Simulation summary

formula; symmetry; system; functional; calculated band gap [eV]; lab value
LaScO3; P21/m; -; PBEsol; 3.80; LaScO3 (Pnma): band gap 6.0 eV (onset of optical conductivity)
GeSi₂; P3m1, no. 156; (112̄0)-oriented surface, hydrogen-terminated film, 5.9 Å thick; HSEsol; 2.14; -
ilmenite MgSnO₃; -; -; HSEsol; 4.07; MgSnO3 (phase not stated): optical gap 3.38 eV (film, direct allowed, spray-deposited from 1:1 Mg:Sn solution, annealed at 500 C, Tauc plot)
ScBiAl₂O₆; R3, no. 146; -; HSEsol; 4.13; -